{"formula": "AlB2-type NbB2", "xc": "SCAN", "D(E) averaged from about 0.2 eV below to about 0.2 eV above EF [states/eV per atom]": 0.329, "mean carrier speed at the Fermi energy [10⁵ m/s]": 8.591}
{"formula": "AgCuAl2", "sg": "P-6m2", "xc": "DFT-LDA", "D(E) averaged from about 0.2 eV below to about 0.2 eV above EF [states/eV per atom]": 0.255, "mean carrier speed at the Fermi energy [10⁵ m/s]": 8.211}
{"formula": "L10 AuCu", "sg": "P4/mmm", "case": "biaxially strained by +1% in the (001) plane", "xc": "PBEsol+D3(BJ)", "D(E) averaged from about 0.2 eV below to about 0.2 eV above EF [states/eV per atom]": 0.305, "mean carrier speed at the Fermi energy [10⁵ m/s]": 11.08, "strain energy [meV atom⁻¹]": 1.202, "mean in-plane stress (negative in compression) [GPa]": 1.135}
{"formula": "shandite-type Ni3Sn2S2", "sg": "R-3m", "case": "at 5 GPa", "xc": "DFT (PBE)", "D(E) averaged from about 0.2 eV below to about 0.2 eV above EF [states/eV per atom]": 0.549}
{"formula": "A15 Mo3Si", "xc": "DFT (PBE)", "D(E) averaged from about 0.2 eV below to about 0.2 eV above EF [states/eV per atom]": 0.511}
{"formula": "HfTaC2", "sg": "P4/nmm", "xc": "r2SCAN meta-GGA", "D(E) averaged from about 0.2 eV below to about 0.2 eV above EF [states/eV per atom]": 0.249, "Voigt–Reuss–Hill shear modulus [GPa]": 223.0, "polycrystalline Young's modulus (Hill) [GPa]": 532.7, "elastic stiffness constant C11 [GPa]": 570.5, "elastic stiffness constant C12 [GPa]": 180.0, "elastic stiffness constant C13 [GPa]": 114.7, "measured": "HfTaC2 (alloy, Fm-3m): Young's modulus = 559.3 GPa"}
{"formula": "LaNiBN", "sg": "P4/nmm", "xc": "r2SCAN meta-GGA", "D(E) averaged from about 0.2 eV below to about 0.2 eV above EF [states/eV per atom]": 0.434}
{"formula": "Pd", "xc": "vdW-DF2", "D(E) averaged from about 0.2 eV below to about 0.2 eV above EF [states/eV per atom]": 2.451, "mean carrier speed at the Fermi energy [10⁵ m/s]": 2.390, "Voigt–Reuss–Hill shear modulus [GPa]": 22.31, "polycrystalline Young's modulus (Hill) [GPa]": 62.55, "elastic stiffness constant C11 [GPa]": 118.3, "elastic stiffness constant C12 [GPa]": 100.8, "measured": "shear modulus = 44.1 GPa (polycrystal, 293 K), Young's modulus = 112 GPa (in tension), C11 = 222.13 GPa (single crystal, 293 K, ultrasonic), C12 = 173 GPa (single crystal, 298 K)"}
{"formula": "A15 V3Au", "sg": "Pm-3n", "xc": "DFT (PBEsol)", "D(E) averaged from about 0.2 eV below to about 0.2 eV above EF [states/eV per atom]": 1.747, "Voigt–Reuss–Hill shear modulus [GPa]": 76.11, "polycrystalline Young's modulus (Hill) [GPa]": 203.9, "elastic stiffness constant C11 [GPa]": 378.8, "elastic stiffness constant C12 [GPa]": 127.6, "elastic stiffness constant C44 [GPa]": 53.76}
{"formula": "MgCu2-type ZrW2", "xc": "DFT (PBE)", "D(E) averaged from about 0.2 eV below to about 0.2 eV above EF [states/eV per atom]": 0.463}
{"formula": "B1 LaS", "xc": "DFT (PBEsol)", "D(E) averaged from about 0.2 eV below to about 0.2 eV above EF [states/eV per atom]": 0.549, "mean carrier speed at the Fermi energy [10⁵ m/s]": 7.191, "Voigt–Reuss–Hill shear modulus [GPa]": 43.87, "polycrystalline Young's modulus (Hill) [GPa]": 113.2, "elastic stiffness constant C11 [GPa]": 220.5, "elastic stiffness constant C12 [GPa]": 25.10}
{"formula": "RuGe2", "sg": "I4/mmm", "xc": "DFT (PBEsol)", "D(E) averaged from about 0.2 eV below to about 0.2 eV above EF [states/eV per atom]": 0.930, "mean carrier speed at the Fermi energy [10⁵ m/s]": 3.754, "spin polarisation of the electronic states near the Fermi level [%]": -19.86, "largest atomic spin magnetic moment [μB]": 0.224}
{"formula": "hcp Ag", "case": "biaxially strained by +0.5% in the (0001) plane", "xc": "DFT (PBE)", "D(E) averaged from about 0.2 eV below to about 0.2 eV above EF [states/eV per atom]": 0.294, "mean carrier speed at the Fermi energy [10⁵ m/s]": 13.05, "orientationally averaged unscreened plasma frequency [eV]": 8.852, "intraband plasma frequency ωp (E ∥ ab) [eV]": 8.829, "intraband plasma frequency ωp (E ∥ c) [eV]": 8.899, "directionally averaged resistivity–mean free path product [10⁻¹⁶ Ω m²]": 8.646, "measured": "unstrained Ag (Fm-3m): plasma energy = 9.2 eV (optical constants), plasma energy = 9.2 eV (Drude fit with constant interband permittivity), plasma energy = 9 eV"}
{"formula": "WCo2Ag", "sg": "P4/mmm", "xc": "DFT (PBE)", "D(E) averaged from about 0.2 eV below to about 0.2 eV above EF [states/eV per atom]": 1.307, "mean carrier speed at the Fermi energy [10⁵ m/s]": 2.111}
{"formula": "CdSeO3", "sg": "R-3c", "xc": "r2SCAN meta-GGA", "D(E) averaged from about 0.2 eV below to about 0.2 eV above EF [states/eV per atom]": 0.705}
{"formula": "CdO", "sg": "Fm-3m", "case": "biaxially strained by -0.75% in the (111) plane", "xc": "DFT (PBE)", "remark": "doubtful", "D(E) averaged from about 0.2 eV below to about 0.2 eV above EF [states/eV per atom]": 0.038}